* V5S8 in C2/m, No. 12: r²SCAN+rVV10 highest spin magnetic moment among all atomic sites 1.928 Bohr magnetons; vs lab value: ordered moment = 1.5 μB (for V, neutron diffraction)
* V2CdCl6 in C2/m, No. 12: HSE (remark: not the ground state) highest spin magnetic moment among all atomic sites 2.643 Bohr magnetons
* HfFeCo4 in F-43m, Au substituting for Co, 1 in 16: HSE highest spin magnetic moment among all atomic sites 3.363 Bohr magnetons
* Ti2GaN, (11-20) film, about 9 Å thick (on the ordered crystal's own axes), with Hf for the outermost Ti: HSEsol highest spin magnetic moment among all atomic sites 0.086 Bohr magnetons
* MoO2 in Fm-3m, No. 225, (311) face, 8.9 Å film: r²SCAN+SOC highest spin magnetic moment among all atomic sites 1.833 Bohr magnetons, maximum on-site orbital magnetic moment (absolute value) 0.074 Bohr magnetons
* UPO4Cl in Cmcm, (001) surface, 3.5 Å film: GGA-PBEsol highest spin magnetic moment among all atomic sites 1.715 Bohr magnetons
* K2VCl3F in Immm, No. 71, (010) face, 7.3 Å film: r²SCAN (remark: not the ground state) highest spin magnetic moment among all atomic sites 2.399 Bohr magnetons
* defect chalcopyrite CoGa2S4: PBEsol+SOC highest spin magnetic moment among all atomic sites 2.203 Bohr magnetons, maximum on-site orbital magnetic moment (absolute value) 0.153 Bohr magnetons